With DFT (LDA), we obtain for Ti₃TaSi₄ [Pmmm] (+1.6% uniaxial strain parallel to [100]) an atomic volume of 14 Å³/atom. In the lab, HfN (Fm-3m) shows a volume of 11.53 Å³/atom (diffraction). With RPBE, we obtain for HfN [P-6m2] an atomic volume of 12 Å³/atom. With PBE+D3(BJ), we obtain for SnBi [Fm-3m] (+2% uniaxial strain parallel to [110]) an atomic volume of 31 Å³/atom. In experiments on unstrained ZrB2 (P6/mmm), the volume is 10.18 Å³/atom (diffraction). With DFT-PBE, we obtain for AlB2-type ZrB₂ (+2.4% uniaxial strain parallel to [11-20]) an atomic volume of 10 Å³/atom.